Simulation summary

## PtBrCl in Cc, No. 9
rev-vdW-DF2 results
formation energy: -0.4 eV per atom

## RbYCrO₄ in P4/nmm, No. 129
PBE+U results
magnetic moment: 0.0 μB per atom

## Ti₃PtSi₄ in Pm, No. 6, under biaxial strain of +1.5% in the (010) plane
DFT (PBE) results
density of states within about 0.2 eV of the Fermi level: 0.651 states/eV per atom
energy relative to the unstrained cell: 4.106 meV/atom
mean in-plane stress, positive in tension: 2.998 GPa

## CoPdNi in P-3m1, No. 164
DFT (PBEsol) results
theoretical band gap: 0.0 eV

## HfZrO4 in P-4m2, -1% biaxial strain in the (001) plane
DFT (PBEsol) results
remark: without LO-TO splitting
highest zone-center phonon: 677 cm⁻¹

## La₂PtZn in P4/mmm, No. 123
PET-OMat-S (machine-learned potential) results
formation energy: -0.7 eV per atom

## TiGeO4 in Cmmm
DFT (LDA) results
theoretical band gap: 1.2 eV

## CoNiSi4 in C2/m, -0.8% biaxial strain in the (001) plane
DFT (PBEsol) results
density of states within about 0.4 eV of the Fermi level: 0.179 states/eV per atom
energy relative to the unstrained cell: 1.414 meV/atom
mean in-plane stress, positive in tension: -2.196 GPa

## Ta₂WCo₉ in R3m, No. 160, under uniaxial strain of -0.75% in the [11-20] direction
PET-OMat-S (machine-learned potential) results
volume: 12 Å³ per atom

## ordered Ga₀.₇₅Al₀.₂₅N in P3m1, No. 156, under biaxial strain of +1% in the (0001) plane
GW (G0W0 from PBE) results
theoretical smallest direct gap: 3.463 eV
lab value: Ga0.75Al0.25N (alloy, P63mc): band gap 3.95 eV (film, 106 nm, 300 K, spectroscopic ellipsometry)

## RbCuAlN₂ in P-4m2, No. 115
DFT (PBEsol) results
volume: 17 Å³ per atom

## Ga₂AlAs₃ in P3m1, No. 156, under biaxial strain of -2.4% in the (10-10) plane
GFN1-xTB (tight binding) results
remark: without LO-TO splitting
highest zone-center phonon: 348 cm⁻¹

## Pd₅PtGeSi₂ in Amm2, No. 38, in the unit cell of Pd₅NiGeSi₂
BLYP results
density of states within about 0.2 eV of the Fermi level: 0.217 states/eV per atom

## YLuAl2O6 in P-3m1
revTPSS results
theoretical smallest direct gap: 3.898 eV

## Hf₃ZrC₂N₂ in I4/mmm, No. 139, under biaxial strain of -1.5% in the (001) plane
DFT (PBEsol) results
density of states within about 0.2 eV of the Fermi level: 0.217 states/eV per atom
energy relative to the unstrained cell: 11.75 meV/atom
mean in-plane stress, positive in tension: -10.77 GPa

## HfSnSi₂O₈ in P2, No. 3, under biaxial strain of +1% in the (010) plane
PET-OMAD-S (machine-learned potential) results
volume: 11 Å³ per atom